Calculated properties

* chalcopyrite magnesium silicon arsenide: LDA reciprocal of the direction-averaged inverse hole effective mass 0.224 m0
* NaLaHf2O6 (I-42m): MACE-MPA-0 (machine-learned potential) ΔH$_{f}$ -3.43 eV/atom
* orthorhombic arsenic(III) chloride (AsCl$_{3}$) (#19): MACE-MPA-0+D3(BJ) (machine-learned potential) lowest optical phonon frequency at Γ (imaginary shown as negative) 23.17 cm^-1
* GeTe, sheet: rev-vdW-DF2 E$_{vac}$ − E$_{VBM}$ 4.37 eV
* monoclinic AlGaY$_{2}$N$_{4}$ (#10), fixed Y$_{2}$ScAlN$_{4}$ cell: PET-OMAD-S (machine-learned potential) lowest optical phonon frequency at Γ (imaginary shown as negative) -42.70 cm^-1
* β-gallium(II) sulfide, fixed GaSe cell: rev-vdW-DF2 compression modulus 11 GPa; vs experiment: unstrained GaS (P63/mmc): bulk modulus = 37 GPa
* monoclinic TiHfS$_{4}$ (#10): PBE+D3(BJ) lowest optical phonon frequency at Γ (imaginary shown as negative) 53.68 cm^-1
* FeCrBr$_{6}$, 2D slab, in-plane ε$_{xx}$ = ε$_{yy}$ = +0.8%: GGA-PBEsol (remark: not the ground state) E$_{vac}$ − E$_{VBM}$ 6.34 eV
* α-stannous oxide (#129), optimized from Cmce configuration 2: r2SCAN+rVV10 mass per unit volume 6.518 g/cc, mean nearest-neighbour distance 2.222 angstrom, a 3.799 angstrom, unit-cell edge length c 4.754 angstrom, shortest Sn–X distance (X any atom) 2.222 angstrom; vs experiment: density = 6.446 g/cm³ (tetragonal), a = 3.81, c = 4.82 Å (B10 type)
* trigonal La$_{2}$Au$_{2}$GeIn (#156), uniaxially strained by +1% along [1$\bar{1}$00]: r²SCAN avg. transverse strain ε$_{T}$ -0.430 %
* CoNiAs2 (P-3m1), -2.4% uniaxial strain along [11-20]: vdW-DF2 lowest optical phonon frequency at Γ (imaginary shown as negative) 77.56 cm^-1
* rhombohedral Zn$_{4}$CdS$_{5}$ (#160), uniaxially strained by +1.5% along [0001]: GGA-PBEsol effective mass of electrons 0.16 m0
* tetragonal CrCeBa$_{2}$S$_{6}$ (#123): PET-OMat-S (machine-learned potential) arithmetic mean of the Voigt and Reuss shear moduli 22.04 GPa, isotropic Young's modulus in the Voigt–Reuss–Hill (VRH) scheme 57.94 GPa, C$_{11}$ 97.49 GPa, C$_{12}$ 29.04 GPa, C$_{13}$ 24.74 GPa, C$_{33}$ 117.8 GPa
* tetragonal AlY$_{2}$InN$_{4}$ (#115), uniaxially strained by +1% along [100]: GGA-PBEsol (remark: doubtful: the gap is so narrow that the bands may be crossed or inverted) calculated energy band gap 0.12 eV
* orthorhombic AlIn$_{2}$N$_{3}$ (#36), +2.25% isotropic strain within the (100) plane: HSE06@PBE calculated energy band gap 1.42 eV
* tetragonal Ga$_{2}$In$_{3}$As$_{5}$ (#119), -1.5% biaxial strain in (100), no Poisson relaxation: GGA-PBE energy difference ΔE with respect to the unstrained lattice 5.215 meV/atom, mean biaxial stress (tension positive) -2.053 GPa
* hexagonal yttrium disilicide, fixed YGa$_{2}$ cell: GGA-PBEsol C$_{44}$ 32.91 GPa
* trigonal titania (TiO$_{2}$) (#154): GGA-PBEsol ΔH$_{f}$ -2.98 eV/atom; vs experiment: TiO2 (phase not stated): formation enthalpy = -939.7 kJ/mol (298.15 K)
* orthorhombic Sn$_{2}$Cu$_{3}$Ag$_{3}$ (#38), -2% isotropic strain within the (010) plane: GGA-PBE atomic volume 17.1 Å^3/atom
* orthorhombic germania (GeO$_{2}$) (#46): LDA atomic volume 18.4 Å^3/atom; vs experiment: GeO2 (P42/mnm): volume = 9.22 Å³/atom (diffraction)
* tetragonal AuPtFe$_{6}$ (#123): optB88-vdW total magnetic moment per atom 1.98 μB per atom
* Pt2SSe3 (P3m1), +2.4% uniaxial strain along [11-20], other dimensions held: PBE+D3(BJ) energy difference ΔE with respect to the unstrained lattice 6.571 meV/atom, σ (uniaxial, tension positive) 4.503 GPa
* tetragonal W$_{2}$Si$_{3}$C$_{5}$ (#119): r²SCAN a 3.147 angstrom, unit-cell edge length c 23.06 angstrom, mass per unit volume 7.442 g/cc, mean nearest-neighbour distance 1.925 angstrom, d$_{min}$(W–first shell) 1.987 angstrom, maximum distance from W to its first-shell neighbors 2.070 angstrom
* WMoN2 (P-3m1), +2.4% biaxial strain in the (0001) plane: GGA-PBEsol a 2.895 angstrom, unit-cell edge length c 5.612 angstrom, mass per unit volume 12.55 g/cc, mean nearest-neighbour distance 2.179 angstrom, d$_{min}$(W–first shell) 2.177 angstrom, maximum distance from W to its first-shell neighbors 2.177 angstrom
* rhombohedral Ge$_{2}$HfZrO$_{6}$ (#160): PBE0 (remark: doubtful: the step to a band edge, which was taken from another method's bands, may not hold here) calculated lowest direct bandgap 5.550 eV
* orthorhombic niobium(V) oxide (Nb$_{2}$O$_{5}$) (#25): HSE06@PBE calculated energy band gap 3.26 eV; vs experiment: Nb2O5 (orthorhombic, Pbam): band gap = 3.5 eV
* hcp platinum (#194): MEAM (force field) compression modulus 288 GPa; vs experiment: Pt (Fm-3m): bulk modulus = 278 GPa (compressibility)
* zinc-blende lead(II) selenide: HSE06 calculated energy band gap 0.89 eV; vs experiment: PbSe (phase not stated): band gap = 0.27 eV (bulk)
* tetragonal Mg$_{2}$BaPAs (#99): GGA-PBEsol effective mass of electrons 0.35 m0
* WReSe3Te (P3m1), at 6 GPa: LDA DOS within ~0.2 eV of E$_{F}$ 0.547 states/eV per atom
* orthorhombic calcium chloride (#58), -1% isotropic strain within the (100) plane: MACE-MPA-0 (machine-learned potential) atomic volume 29.1 Å^3/atom; vs experiment: unstrained CaCl2 (Pnnm): volume = 28.09 Å³/atom (diffraction)
* rhombohedral arsenic(III) iodide (AsI$_{3}$) (#148), at 2 GPa: rev-vdW-DF2 lowest optical phonon frequency at Γ (imaginary shown as negative) 48.22 cm^-1